Simulation summary

B2 NiMn
functional: r²SCAN+rVV10
volume: 12 Å³/atom
expt.: volume = 13.23 Å³/atom (diffraction)

1T-TaS2 (space group P-3m1)
functional: HSE06+D3(BJ)
volume: 18 Å³/atom
expt.: TaS2 (Fmm2): volume = 35.06 Å³/atom (diffraction)

Ge1 S2 (space group P42/nmc)
functional: r²SCAN+rVV10
volume: 22 Å³/atom
expt.: Ge1 S2 (I-42d): volume = 22.88 Å³/atom (diffraction)

orthorhombic InS (space group Pnnm)
functional: PBEsol+D3(BJ)
remark: doubtful: it relaxed to a cell whose proportions differ from the given one's by over 8%
volume: 22 Å³/atom
expt.: volume = 23.29 Å³/atom (diffraction)

Ag1 Eu1 F1 S1 (space group P4/nmm)
functional: GGA-PBEsol
volume: 17 Å³/atom

Al3 Cu1 Ni2 (space group Cmmm)
functional: GGA-PBEsol
volume: 12 Å³/atom

Ge1 Mg4 Se5 (space group I4/m)
functional: MACE-MPA-0 (machine-learned potential)
volume: 21 Å³/atom

ordered Cd0.75Zn0.25Se (space group R3m), at 1 GPa
functional: Stillinger-Weber (force field)
volume: 26 Å³/atom

Al2 Ca3 O6 (space group I4/mmm), at 6 GPa
functional: r²SCAN
volume: 11 Å³/atom
expt.: Al2 Ca3 O6 (Pm-3m) at ambient pressure: volume = 13.43 Å³/atom (diffraction)

Ba2 Br1 H3 (space group P-3m1)
functional: LAK
volume: 22 Å³/atom
expt.: volume = 21.56 Å³/atom (diffraction)

H2SeCl (space group P1), at 8 GPa
functional: rVV10
volume: 14 Å³/atom

Bi1 Hg1 In1 Se1 (space group R3m)
functional: r²SCAN
volume: 34 Å³/atom

AgCdInS3 (space group Cm)
functional: HISS+SOC
volume: 25 Å³/atom

MnRh2In (space group R-3m)
functional: GGA-PBEsol
volume: 15 Å³/atom

Cd1 N2 Si1 (space group I-42d)
functional: optB88-vdW
volume: 12 Å³/atom

ordered PtSi0.75Ge1.25 (space group P-43m)
functional: DFT-LDA
volume: 17 Å³/atom